First-principles data

Hf6Ru3Au4Sn7 in R3 | r²SCAN | theoretical bandgap: 0.00 eV
SrMgVN<sub>3</sub> in P2<sub>1</sub>/c | r²SCAN | theoretical bandgap: 2.12 eV
Al<sub>2</sub>SnO<sub>4</sub> in Ama2 | HSE | theoretical bandgap: 4.68 eV
ordered KBa<sub>0.5</sub>Sr<sub>0.5</sub>Sb in P-6m2 | DD-RSH-CAM with spin-orbit coupling | theoretical bandgap: 1.04 eV
Mn<sub>3</sub>O<sub>2</sub>(PO<sub>4</sub>)<sub>2</sub> in P-1 | r²SCAN | theoretical bandgap: 0.49 eV
Ge2RuI6 in P2/m | r2SCAN+rVV10 | theoretical bandgap: 0.45 eV
Na2SnS3 in C2/m | GGA-PBEsol | theoretical bandgap: 1.59 eV
Cs<sub>2</sub>Te (dicesium telluride) in Cmcm | HSE | theoretical bandgap: 2.15 eV [experimental value: Cs2Te (Pnma): band gap 3.3 eV]
LuF3 in R-3 | HSE06+D3 | theoretical bandgap: 8.72 eV
CaIn<sub>4</sub> in I4/mmm | r²SCAN | theoretical bandgap: 0.00 eV
ThRe3C2 in P6/mmm, hexagonal | r²SCAN | theoretical bandgap: 0.00 eV
Ra<sub>2</sub>LaNbO<sub>6</sub> in C2/m | HSE | theoretical bandgap: 4.51 eV
TiPtPb in F-43m | HSE | theoretical bandgap: 1.10 eV
ZrSiO4 in I41/amd | DD-RSH-CAM with spin-orbit coupling | theoretical bandgap: 8.07 eV [experimental value: band gap 7.1 eV (estimate from synchrotron-excited luminescence spectra)]
K<sub>2</sub>SiAs<sub>2</sub> in Ibam | r2SCAN+rVV10 | theoretical bandgap: 1.30 eV
Be<sub>2</sub>GaBS<sub>5</sub> in P1 | HSE | theoretical bandgap: 3.65 eV
K<sub>2</sub>LiAlP<sub>2</sub> in Ibam | DD-r2SCANH | theoretical bandgap: 3.26 eV
KAu<sub>3</sub>S<sub>2</sub> in P-3m1 | HSEsol | theoretical bandgap: 2.08 eV
half-Heusler LiAlGe | GGA-PBE | theoretical bandgap: 0.38 eV
Na<sub>3</sub>CrO<sub>4</sub> in Pmn2<sub>1</sub> | GGA-PBE | theoretical bandgap: 0.00 eV
Li2SiH6 in P42/mnm | HSE | theoretical bandgap: 3.73 eV
CsAgCd<sub>3</sub>S<sub>4</sub> in R3m | HSE | theoretical bandgap: 0.86 eV
RbNaSiF<sub>6</sub> in F-43m | HSE | theoretical bandgap: 9.57 eV
Zr<sub>2</sub>N<sub>2</sub>S in P-3m1 | HSE | theoretical bandgap: 1.41 eV [experimental value: Zr2N2S (P63/mmc): optical gap 2.9 eV (film, nanostructure, 99 nm, ellipsometry)]
CsCoO<sub>2</sub> in Fdd2 | HSE | theoretical bandgap: 3.15 eV
LiSrN in P4<sub>2</sub>/mmc | r²SCAN | theoretical bandgap: 0.63 eV
VNi<sub>3</sub>Al<sub>2</sub> in P-3m1 | GGA-PBE | theoretical bandgap: 0.00 eV
LiNiTiO<sub>4</sub> in Imma | r2SCAN+U | theoretical bandgap: 0.64 eV
TaI5 in P63/mmc | optB86b-vdW | theoretical bandgap: 1.37 eV
SrBiO<sub>2</sub>I in P2<sub>1</sub>/m | DD-r2SCANH with spin-orbit coupling | theoretical bandgap: 4.58 eV
CoPt<sub>2</sub>Zn in I4/mmm | GGA-PBE | theoretical bandgap: 0.00 eV
TlVMo<sub>3</sub>S<sub>8</sub> in P-6m2 | HSE | theoretical bandgap: 1.45 eV